Calculated properties

With HSEsol, we obtain for orthorhombic magnesium tin nitride a calculated band gap E_g of 2.34 eV. Experimentally, MgSnN2 (alloy, Fm-3m) has a band gap of 2.3 eV. Calculations on the nickel bismuth sulfide Ni3Bi2S2 [P1, No. 1] with r²SCAN+rVV10 yield a calculated band gap E_g of 0.00 eV. In experiments on Ni3Bi2S2 (C2/m), the band gap is 0 eV (a metal, no gap). With r²SCAN+U, we obtain for the iron indium hafnium oxide FeInHf2O6 [P-1, No. 2] a calculated band gap E_g of 1.24 eV. Calculations on MgBe8C3N2 [P-3m1, No. 164] with HSE06 yield a calculated band gap E_g of 2.55 eV. With r²SCAN+U, we obtain for the manganese gallium oxide MnGa3O6 [C2/c, No. 15] a calculated band gap E_g of 1.07 eV. With r2SCAN, we obtain for the Th-Co-Ni compound Th2CoNi9 [Immm, No. 71] a calculated band gap E_g of 0.00 eV. Calculations on Ag11Mg11Fe3AlO3F39 [P1, No. 1] with HSE06 yield a calculated band gap E_g of 2.19 eV. With DD-RSH-CAM with spin-orbit coupling, we obtain for indium vanadate [Cmmm, No. 65] a calculated band gap E_g of 2.57 eV.